In<sub>2</sub>Ga<sub>2</sub>Sb<sub>3</sub>As (P3m1) (biaxially strained by +3% in the (0001) plane) was studied in HSE06, where its calculated band gap equals 0.00 eV.
Within HISS+SOC, Ag4CuGaAs (P4/mmm) (remark: doubtful: it relaxed to a cell whose proportions differ from the given one's by over 8%) is found to have a density of states N(E) averaged over approximately E<sub>F</sub> ± 0.2 eV of 0.225 states/eV per atom.
MgSc<sub>3</sub>Mn<sub>2</sub> (P4/mmm) was studied in HSE06 (remark: doubtful: it relaxed to a cell whose proportions differ from the given one's by over 8%), where its ΔE<sub>f</sub> equals -0.08 eV atom⁻¹.
BaNi<sub>2</sub>Cu<sub>3</sub> (P6/mmm) was studied in r2SCAN, where its ΔE<sub>f</sub> equals 0.08 eV atom⁻¹.
Within PBEsol, SrNiLiGa (R3m) is found to have a density of states N(E) averaged over approximately E<sub>F</sub> ± 0.2 eV of 0.657 states/eV per atom and a mean Fermi speed of 4.117 10⁵ m/s.
Within r2SCAN-L, FePtNi<sub>2</sub>N (P4/mmm) (remark: not the ground state) is found to have a net spin moment of 0.01 μB/atom.
Within AM05, CsRbLi2Hg2S4 (Cmm2) (remark: doubtful) is found to have a harmonic average of the effective mass of holes over crystal directions of 1.742 m0.
Within r2SCAN+D3(BJ), MgAg<sub>2</sub>SiS<sub>4</sub> (I-42m) is found to have a low-frequency dielectric constant of 7.6.
Within r2SCAN, Fr<sub>6</sub>H<sub>2</sub>BrCl<sub>3</sub> (Cm) (biaxially strained by -3% in the (100) plane) is found to have an E<sub>strained</sub> − E<sub>unstrained</sub> of 3.442 meV/atom and a mean in-plane normal stress in the tension-positive convention of -0.428 GPa.
Within DD-r2SCANH+SOC, Au2BrI (P-421m) (+1% uniaxial strain along [110]) is found to have a calculated minimum vertical band gap of 2.804 eV.
ZnInGaSnN<sub>4</sub> (Pm) was studied in PET-OMAD-S (machine-learned potential) (remark: without LO-TO splitting), where its highest phonon wavenumber at q = 0 (without LO–TO splitting) equals 650 cm-1.
Si5GeSn4 (R3m) was studied in GFN1-xTB (tight binding), where its lowest Γ-point phonon frequency excluding acoustic modes (imaginary reported as negative) equals 26.19 cm-1.
Mg<sub>2</sub>LaSi<sub>2</sub> (P4/mmm) was studied in PBEsol, where its ΔE<sub>f</sub> equals -0.51 eV atom⁻¹.
Na<sub>2</sub>SrSbF (P4/mmm) was studied in LDA, where its m<sub>e</sub>* equals 0.17 m0.
Within PBEsol, vanadium(II) sulfide (P-6m2) is found to have a bulk modulus K of 187 GPa.
Within DSH, Al2AsSb (Pmn21) (at 3 GPa) is found to have a calculated minimum vertical band gap of 1.401 eV.
Within PET-OMAD-S (machine-learned potential), Hf<sub>2</sub>TaSe<sub>4</sub>Te<sub>2</sub> (P3m1) (remark: doubtful: it includes the strain energy of another functional's geometry) is found to have a ΔE<sub>f</sub> of -0.97 eV atom⁻¹.
Within PET-MAD-S 1.6 (machine-learned potential), Nowotny–Juza lithium zinc phosphide (pressurized to 9 GPa) is found to have a mean atomic volume of 13.9 Å³/atom. Experiment gives LiZnP (F-43m) at ambient pressure a volume of 16.08 Å³/atom (diffraction).
Be<sub>3</sub>ZnTe<sub>4</sub> (P-43m) was studied in r2SCAN (remark: without LO-TO splitting), where its highest phonon wavenumber at q = 0 (without LO–TO splitting) equals 493 cm-1.
Within HSE06, Rb<sub>2</sub>SrOsO<sub>6</sub> (Fm-3m) is found to have a calculated minimum vertical band gap of 2.209 eV.
GeSi<sub>11</sub>C<sub>2</sub> (R3m) was studied in r2SCAN, where its mean atomic volume equals 17.4 Å³/atom.
Within HSE06, Ag<sub>2</sub>Al<sub>2</sub>Se<sub>3</sub>Te (C2) is found to have a calculated band gap of 2.17 eV.
alpha-beryllium monoxide was studied in HSE06, where its calculated band gap equals 9.57 eV. When it is measured, the band gap is 10.6 eV.
Ge<sub>4</sub>SSe<sub>2</sub>Te (Cmmm) was studied in SevenNet-0 (machine-learned potential), where its bulk modulus K equals 61 GPa.
Within HSE06, Y<sub>2</sub>CuGe (Amm2) is found to have a bulk modulus K of 75 GPa.
Within r2SCAN+D3(BJ), PtVTe<sub>3</sub>S (P3m1) is found to have a mean atomic volume of 23.8 Å³/atom.
V<sub>3</sub>PdN (Pm-3m) was studied in HSE06, where its calculated band gap equals 0.00 eV.
Ti4AuZn (P4/mmm) was studied in PBEsol, where its ΔE<sub>f</sub> equals -0.27 eV atom⁻¹.
RbNaPtC<sub>2</sub> (P3m1) was studied in r2SCANh, where its mean atomic volume equals 23.1 Å³/atom.
VNb<sub>4</sub> (R-3m) was studied in BLYP, where its density of states N(E) averaged over approximately E<sub>F</sub> ± 0.2 eV equals 1.709 states/eV per atom.
Within PET-OMat-S+D3(BJ) (machine-learned potential), AsCl2Br (P1) is found to have a mean atomic volume of 31.3 Å³/atom.
W<sub>5</sub>Mo<sub>4</sub> (I4/mmm) (pressurized to 10 GPa) was studied in optPBE-vdW, where its mean atomic volume equals 15.6 Å³/atom.